| formula | space group | system | theory | remark | result | lab value |
|---|---|---|---|---|---|---|
| hexagonal LaSr | P-6m2, no. 187 | same cell size and shape as CaLa | HSE06 | - | D(E) averaged from about 0.2 eV below to about 0.2 eV above EF 1.275 states/eV per atom; ⟨vF⟩ 2.700 10⁵ m/s | - |
| monoclinic SnAuPd4 | C2/m, no. 12 | -0.75% strain applied along the [001] axis | HSE06 | - | D(E) averaged from about 0.2 eV below to about 0.2 eV above EF 0.298 states/eV per atom; total energy per atom referenced to zero strain 0.235 meV per atom; axial stress under uniaxial loading (tensile positive) -0.667 GPa | - |
| tetragonal ZnAu3W2 | P4/mmm, no. 123 | - | MS2 | - | D(E) averaged from about 0.2 eV below to about 0.2 eV above EF 0.569 states/eV per atom | - |
| L12 FeNi3 | Pm-3m, no. 221 | - | r2SCAN | - | D(E) averaged from about 0.2 eV below to about 0.2 eV above EF 0.583 states/eV per atom; ⟨vF⟩ 3.936 10⁵ m/s; spin polarization ratio near the Fermi energy -57.45 %; maximum atom-resolved spin moment 3.209 μ_B | ordered moment 2.99 μB (Cu3Au type, for Fe, ordered state) |
| cubic PtCr3N | Pm-3m, no. 221 | - | TPSS | not the ground state; doubtful | D(E) averaged from about 0.2 eV below to about 0.2 eV above EF 1.454 states/eV per atom | - |
| monoclinic Al3CuSc2 | Cm, no. 8 | same cell size and shape as Y2CuAl3 | PBEsol | - | D(E) averaged from about 0.2 eV below to about 0.2 eV above EF 0.734 states/eV per atom; ħω_p (directional average) 3.494 eV; (ρλ)_avg over directions 14.28 10⁻¹⁶ Ω m² | - |
| monoclinic ZrSeTe | C2/m, no. 12 | uniaxially strained by +1.6% along [100], zero transverse strain | r²SCAN+SOC | - | D(E) averaged from about 0.2 eV below to about 0.2 eV above EF 0.109 states/eV per atom | - |
| rock-salt TiN | Fm-3m | +0.5% biaxial strain in the (001) plane | r2SCAN | - | D(E) averaged from about 0.2 eV below to about 0.2 eV above EF 0.410 states/eV per atom; ⟨vF⟩ 7.230 10⁵ m/s; ħω_p (directional average) 7.790 eV; basal-plane Drude plasma energy ħω_p 7.764 eV; intraband plasma frequency ωp (E ∥ c) 7.841 eV; (ρλ)_avg over directions 6.072 10⁻¹⁶ Ω m² | unstrained TiN (Fm-3m): plasma energy 7 eV |
| cubic Co4YMg | F-43m, no. 216 | - | r2SCAN | - | D(E) averaged from about 0.2 eV below to about 0.2 eV above EF 1.049 states/eV per atom; spin polarization ratio near the Fermi energy -62.62 %; maximum atom-resolved spin moment 1.700 μ_B | ordered moment 1 μB (for Co, spontaneous magnetization per Co atom) |
| monoclinic Pb2TeSe4S2 | C2, no. 5 | - | LDA | - | D(E) averaged from about 0.2 eV below to about 0.2 eV above EF 0.475 states/eV per atom; shear modulus (VRH average) 18.69 GPa; modulus of elasticity (Hill average) 49.82 GPa; Poisson's ratio (Hill) 0.333 | - |
| CdPt5Sb | P4/mmm | - | optB86b-vdW | - | D(E) averaged from about 0.2 eV below to about 0.2 eV above EF 0.433 states/eV per atom | - |
| trigonal Sc2C | P-3m1, no. 164 | - | LDA | - | D(E) averaged from about 0.2 eV below to about 0.2 eV above EF 0.936 states/eV per atom; ⟨vF⟩ 2.093 10⁵ m/s | - |
| rhombohedral Ga2NP | R3m, no. 160 | - | WC | - | D(E) averaged from about 0.2 eV below to about 0.2 eV above EF 0.080 states/eV per atom | - |
| cubic Ru2TaMg | Fm-3m, no. 225 | - | WC | - | D(E) averaged from about 0.2 eV below to about 0.2 eV above EF 0.750 states/eV per atom; ⟨vF⟩ 4.100 10⁵ m/s | - |
| orthorhombic TiZr2HfN2 | Amm2, no. 38 | - | LDA | - | D(E) averaged from about 0.2 eV below to about 0.2 eV above EF 0.523 states/eV per atom | - |
| Ru2Al3 | P-3m1 | - | PBEsol | - | D(E) averaged from about 0.2 eV below to about 0.2 eV above EF 0.374 states/eV per atom; ħω_p (directional average) 3.783 eV; basal-plane Drude plasma energy ħω_p 4.068 eV; (ρλ)_avg over directions 19.14 10⁻¹⁶ Ω m²; ρλ perpendicular to the c-axis 16.95 10⁻¹⁶ Ω m²; out-of-plane (c-axis) ρλ product 25.79 10⁻¹⁶ Ω m² | - |